We ran HSE on RbCu3Se2 (space group P-3m1) and found that its theoretical smallest direct gap is 2.897 eV. When InAl4PAs4 (space group R3m) (+3% (0001) biaxial strain) is calculated with HSE, the theoretical smallest direct gap is 1.720 eV. We ran HSE on Al3NAs2 (space group I-4m2) and found that its theoretical smallest direct gap is 0.981 eV. When HgPb3S2Se2 (space group Pmm2) is calculated with HISS (remark: doubtful), the theoretical smallest direct gap is 1.071 eV. When AuPS2 (space group Pm) (+2% (100) biaxial strain) is calculated with optB86b-vdW, the theoretical smallest direct gap is 0.615 eV. When Sr2AsI (space group R-3m) (-1.5% uniaxial deformation along [1-100]) is calculated with GLLB-SC, the theoretical smallest direct gap is 3.277 eV. When ScCu3In2O6 (space group P-3m1) is calculated with rev-vdW-DF2, the theoretical smallest direct gap is 0.958 eV. We ran HSE on Cu2Sc2SeSTe2 (space group C2) (on the lattice of Cu2Ga2SeSTe2) and found that its theoretical smallest direct gap is 1.800 eV. We ran r2SCAN50 on wurtzite aluminum phosphide (+1.6% (0001) biaxial strain) and found that its theoretical smallest direct gap is 5.216 eV. Experiment gives unstrained AlP (F-43m) a smallest direct gap of 3.6 eV (298 K). When B3N2P (space group I-4m2) (+1.5% (110) biaxial strain, out-of-plane dimension fixed) is calculated with DD-r2SCANH, the theoretical smallest direct gap is 2.814 eV. When In2AlN3 (space group I-4m2) (+0.75% (001) biaxial strain) is calculated with M06-HF, the theoretical smallest direct gap is 7.784 eV. We ran WC on Li7TaO6 (space group R3) (+1.2% uniaxial deformation along [0001]) and found that its theoretical smallest direct gap is 4.595 eV. When CsNaCdO2 (space group C2/m) is calculated with HSE, the theoretical smallest direct gap is 2.692 eV. When phenacite-type germanium nitride (at 15 GPa) is calculated with r2SCAN+D3(BJ)-ATM, the theoretical smallest direct gap is 3.441 eV. When w-boron nitride (strained +0.75% in shear between [11-20] and [1-100]) is calculated with HSE, the theoretical smallest direct gap is 10.01 eV, the energy relative to the unstrained cell is 0.439 meV/atom and the shear stress is 3.216 GPa. In the lab, BN (hexagonal layered, P63/mmc) shows a smallest direct gap of 6.36 eV (film, 300 K, photocurrent excitation spectroscopy). When Rb2Li2SeTe (space group P4mm) is calculated with HSE, the theoretical smallest direct gap is 3.109 eV. We ran HISS+SOC on BaNb2O6 (space group C2/m) (-2.4% uniaxial strain along [001], other dimensions held) and found that its theoretical smallest direct gap is 5.967 eV, its energy relative to the unstrained cell is 4.428 meV/atom and its uniaxial stress, positive in tension is -3.990 GPa. Experiment gives unstrained BaNb2O6 (C2221) a band gap of 3.77 eV (powder, diffuse reflectance). When CsIrS2 (space group R3m) is calculated with MVS, the theoretical smallest direct gap is 2.229 eV. We ran B3PW91 on Na2ScInI6 (space group R3) and found that its theoretical smallest direct gap is 3.126 eV. We ran DD-RSH-CAM on Ca2CdO3 (space group P-3m1) and found that its theoretical smallest direct gap is 5.457 eV. When AlNbO4 (space group P2/c) (-2% biaxial strain in the (100) plane) is calculated with HSE, the theoretical smallest direct gap is 4.954 eV. When Hg3Zn3S5Se (space group P3m1) (on the lattice of Cd3Zn3S5Se) is calculated with GLLB-SC, the theoretical smallest direct gap is 1.157 eV. We ran HSE on PtN2 (platinum pernitride) (space group Pa-3) (+0.75% uniaxial deformation along [001]) and found that its theoretical smallest direct gap is 2.612 eV. We ran HSE on Pb2SeTe (space group P4/nmm) (+0.8% (001) biaxial strain) and found that its theoretical smallest direct gap is 0.868 eV, its energy relative to the unstrained cell is 1.575 meV/atom and its mean in-plane stress, positive in tension is 0.964 GPa. Measurements on unstrained PbSe0.5Te0.5 (alloy, Fm-3m) find a band gap of 0.3 eV (300 K, optical gap). When Be2PN3 (space group Cmc2_1) ([001] axis strained by +1.5%, remaining dimensions unchanged) is calculated with HSE, the theoretical smallest direct gap is 6.496 eV. When Zn6ZrO8 (space group Fm-3m) is calculated with optPBE-vdW, the theoretical smallest direct gap is 1.102 eV. When K2PdC2 (space group P-3m1) is calculated with evGW@r2SCAN, the theoretical smallest direct gap is 2.684 eV. When it is measured, the smallest direct gap is 2.55 eV (powder, diffuse reflectance). We ran PBE0 on BeNa2I3Br (space group Cm) (keeping the BeAg2I3Br lattice) and found that its theoretical smallest direct gap is 5.534 eV. When Li2AgBiBr6 (space group R3) (+3% biaxial strain in the (0001) plane) is calculated with DFT-LDA, the theoretical smallest direct gap is 2.542 eV. We ran MS2 on InAl2N3 (space group P3m1) and found that its theoretical smallest direct gap is 1.267 eV. When BeSiP2 (space group I-42d) is calculated with MS0, the theoretical smallest direct gap is 1.816 eV. We ran WC on Ag2YGaSe4 (space group I-4) and found that its theoretical smallest direct gap is 1.191 eV.